DFT results

Calculations on Pb$_2$Si$_2$CGe$_3$ (Pmm2) with DFT (r2SCAN) yield a density of states within about 0.4 eV of the Fermi level of 0.276 states/eV per atom.
With DFT (LDA), we obtain for rhombohedral Ni$_3$Se$_2$ a density of states within about 0.4 eV of the Fermi level of 0.442 states/eV per atom.
With DFT (r2SCAN), we obtain for WCrN$_2$ (P6$_3$/mmc) a density of states within about 0.4 eV of the Fermi level of 0.567 states/eV per atom.
Calculations on CoPdPtNi$_2$ (Pc) (periodic 2/2 multilayer) with EAM (force field) yield a volume of 13 Å³ per atom.
With DFT (PBE), we obtain for NaLiTaNbO$_6$ (R3) (periodic 1/1 multilayer) a density of 5.680 g/cm³, a mean distance to the nearest neighbour of 1.984 Å, a lattice constant a of 5.391 Å, a lattice constant c of 13.93 Å, a mean distance from Li to its 6 nearest neighbours of 2.239 Å and a mean distance from Na to its 6 nearest neighbours of 2.438 Å.
Calculations on a 2D sheet of WTe$_2$ (bilayer, one layer rotated by 180°, Te at the hollow site) with DFT (PBE) yield an ionization energy of 4.7 eV.
Calculations on Zn2TeSe (P3m1) with PET-MAD-S 1.6 (machine-learned potential) yield an elastic constant C44 of 21.86 GPa, a highest zone-centre vibration of the computed cell of 206.8 cm⁻¹, a Poisson's ratio (Hill average) of 0.288, a longitudinal speed of sound in a polycrystal of 3.995 km/s, a transverse speed of sound in a polycrystal of 2.180 km/s and an elastic Debye temperature of 245.5 K.
With DFT (PBE), we obtain for ZrHfGe2 (Pmmm) a density of states within about 0.4 eV of the Fermi level of 0.443 states/eV per atom.
With hybrid DFT (HSE06), we obtain for a 2D sheet of InTe (2L, parallel orientation, Te eclipsing Te) an ionization energy of 5.6 eV.
Calculations on A15 Mo$_3$Al with DFT (PBE) yield a volume of 15 Å³ per atom.
Calculations on a 2D sheet of SnBiSbTe$_4$ (bilayer, 0° twist, Te atop Bi) with PW91 (remark: doubtful) yield an ionization energy of 4.7 eV.
Calculations on LiAsSe2 (Cm) with MS2 yield an electron effective mass of 0.09 electron masses.
With PET-OMat-S (machine-learned potential), we obtain for ZrTiSi$_2$ (P2$_1$/m) (periodic 2/2 multilayer) a shear modulus (Hill average) of 88.54 GPa, a Young's modulus (Hill average) of 219.6 GPa and a highest zone-centre vibration of the computed cell of 408.6 cm⁻¹.
With MS2, we obtain for a 2D sheet of NbNBr (bilayer, 180° twist, Br on top of N) a density of states within about 0.2 eV of the Fermi level of 1.163 states/eV per atom.
With DFT (PBE), we obtain for CoNiSi2Ge2 (R3m) (2 + 2 superlattice) (remark: doubtful: it includes the strain energy of another functional's geometry) a formation energy of -0.3 eV per atom.
With DFT (LDA), we obtain for Si a volume of 20 Å³ per atom. Experimentally, Si (Fd-3m) has a volume of 20.02 Å³/atom (diffraction).
Calculations on Cd$_2$MgZnAs$_2$I$_2$ (Pm) (periodic 1/1 multilayer) with DFT (PBEsol) yield a mean distance from Zn to its nearest neighbour of 2.337 Å and a mean distance from Mg to its nearest neighbour of 2.510 Å.
Calculations on a 2D sheet of PtSSe (bilayer, 0° twist, S atop Pt) with DFT (PBE) yield a calculated band gap of 0.8 eV.
With PET-MAD-S 1.6 (machine-learned potential), we obtain for Mg$_3$In$_3$Ge$_2$ (Pm) a formation energy of -0.1 eV per atom.
Calculations on a sheet of Ga2SeS (two layers, parallel, Se over S) with DFT (LDA) (remark: doubtful) yield an electron affinity of 4.3 eV.
With DFT (r2SCAN), we obtain for Hg$_2$Zn$_2$Se$_2$TeS (P3m1) (periodic 1/1 multilayer) a formation energy of -0.5 eV per atom.
Calculations on Mg3O2Se (P-3m1) with DFT (PBE) (remark: doubtful: it includes the strain energy of another functional's geometry) yield a formation energy of -1.9 eV per atom.
With BLYP, we obtain for LiLaCdSbAs (Pmmm) (periodic 1/1 multilayer) a calculated band gap of 0.0 eV.
Calculations on CoPtGeSi (P4mm) with PW91 (remark: doubtful) yield a density of states within about 0.4 eV of the Fermi level of 0.525 states/eV per atom.
With DFT (PBEsol), we obtain for cubic BaTiO3 (Pm-3m) a calculated band gap of 1.8 eV. When BaTiO3 (Pm-3m) is measured, the band gap is 3.41 eV (thermal gap from high-temperature equilibrium conductivity (above 600 C), conductivity minimum vs PO2).
With PBE+D3(BJ), we obtain for a 2D sheet of SnS$_2$ (2L, parallel orientation, S eclipsing S) a binding energy of the two layers of 0.187 J/m².
With DFT (r2SCAN), we obtain for InScGaAlO$_6$ (R3) (periodic 1/1 multilayer) (remark: doubtful: it includes the strain energy of another functional's geometry) a formation energy of -2.7 eV per atom.
Calculations on a sheet of MoS2 (two layers, turned 180°, S over a hollow) with optB88-vdW yield a calculated band gap of 1.3 eV.
Calculations on CdZnSeTe (Pmm2) with PET-OMat-S+D3(BJ) (machine-learned potential) yield a formation energy of -0.5 eV per atom.
Calculations on a 2D sheet of CdI$_2$ (2L, θ = 180°, I atop I) with DFT (PBE) yield an ionization energy of 6.3 eV.
Calculations on YAl2SiGe (P-3m1) (2 + 2 superlattice) with DFT (PBEsol) yield a density of states within about 0.4 eV of the Fermi level of 0.292 states/eV per atom.
Calculations on a sheet of GaSb (two layers, parallel, Sb over Ga) with DFT (LDA) yield a density of states within about 0.2 eV of the Fermi level of 0.397 states/eV per atom and a binding energy of the two layers of 0.305 J/m².